Formula	Symmetry	Case	expt.	Theory	Calculated direct gap E_g,dir [eV]
indium monosulfide	Pnnm	+1.2% (100) biaxial strain	unstrained InS (orthorhombic, Pnnm): smallest direct gap 2.58 eV (single crystal, 10 K, optical absorption)	LDA	1.459
cadmium metaarsenate	P-31m	at the lattice parameters of MnAs₂O₆	-	GGA-PBEsol	2.246
In₂GaP₃	P3m1	-	-	B3PW91	1.674
B1 rubidium chloride	-	-	band gap 8.5 eV (NaCl structure)	HSE	6.269
ZnGaAlO₄	Imma	-	-	HSE06@PBE	5.070
Sn₂HfZrO₆	R3m	external pressure of 6 GPa	-	HSE06@PBE	3.588
α-sodium disulfide	-	+2.4% equibiaxial strain in (0001), other strain components zero	-	GGA-PBE	1.766
WSTe	R3m	-	-	GW (G0W0 from PBE)	2.031
strontium titanate	Pm-3m	at the lattice parameters of SrSnO₃	unstrained SrTiO3 (cubic perovskite, Pm-3m): smallest direct gap 3.75 eV	HSE	3.437
Ba2ZrSnO6	P4/mmm	-	BaZr0.5Sn0.5O3 (alloy, Pm-3m): band gap 4.2 eV (UV-vis diffuse reflectance at room temperature)	HSE06@PBE	3.878
SrAl₂HfO₆	P4/mmm	external pressure of 6 GPa	-	GGA-PBE	2.787
tungsten trioxide	Pm-3m	-2.4% [111] uniaxial strain	unstrained WO3 (P21/c): smallest direct gap 3.5 eV (direct optical gap, photoelectrochemical)	r²SCAN	1.950
Mg₄TeO₇	F-43m	-	-	revPBE+D3(BJ)	0.618
Al4TeSe2S	P3m1	-1.5% biaxial strain in the (0001) plane	-	GW (G0W0 from PBE)	2.336
germanium monosulfide	Cmcm	-	GeS (Pnma): smallest direct gap 1.59 eV (single crystal, 295 K, photoreflectance)	HSE06@PBE	1.413
RbClF₂	R-3m	-	-	GW (G0W0 from PBE)	7.378